Experimentally, C14H4S12 (P-1) has a volume of 15.67 Å³/atom (292 K, diffraction). rVV10 predicts that C$_{14}$H$_{4}$S$_{12}$ [P$\bar{1}$] has an atomic volume of 15.2 Å³/atom.
LAK predicts that Ir5Pd [P-3m1] has a theoretical E$_{g}$ of 0.00 eV.
AM05 predicts that NpS2 [P4/nmm] has an atomic volume of 18.3 Å³/atom.
GGA-PBEsol predicts that HfV$_{3}$O$_{6}$ [R$\bar{3}$] (under biaxial strain of -2.4% in the (0001) plane) has a total energy per atom referenced to zero strain of 11.99 meV/atom and an avg. in-plane stress (+ = tension) of -6.660 GPa.
GGA-PBEsol gives Ni6Cu2Zn [Fmmm] an E$_{f}$ of -0.04 eV/atom.
vdW-DF2 gives MgRh$_{4}$Ga$_{3}$ [Cmmm] (remark: doubtful: it includes the strain energy of another functional's geometry) an E$_{f}$ of -0.49 eV/atom.
HSE06+BSE gives ScInB$_{2}$O$_{6}$ [R$\bar{3}$] a binding energy E$_{b}$ of the lowest-energy direct exciton of 1.243 eV, a first bright exciton energy E$_{X}$ of 5.074 eV and a refractive index n at 589 nm with electron-hole interaction of 1.940.
r2SCAN+D3(BJ) gives Ga$_{2}$TeSe [P$\bar{3}$m1] (0% unlike-species pairs, P$\bar{3}$m1 ordering) an E − E(P63mc ordering) of 0.271 meV/atom.
r²SCAN gives Cu$_{4}$ZnCdSi$_{2}$S$_{4}$Se$_{4}$ [P1] an atomic volume of 20.1 Å³/atom.
GGA-PBEsol gives Sr$_{2}$TaNbO$_{7}$ [Amm2] a theoretical lowest direct band-gap energy E$_{dir}$ of 2.586 eV.
GGA-PBEsol predicts that PdAuIn$_{2}$ [P$\bar{3}$m1] has an atomic volume of 20.8 Å³/atom.
LAK predicts that In$_{3}$AlP$_{2}$Sb$_{2}$ [P3m1] (under biaxial strain of +0.5% in the (10$\bar{1}$0) plane) has an atomic volume of 30.4 Å³/atom.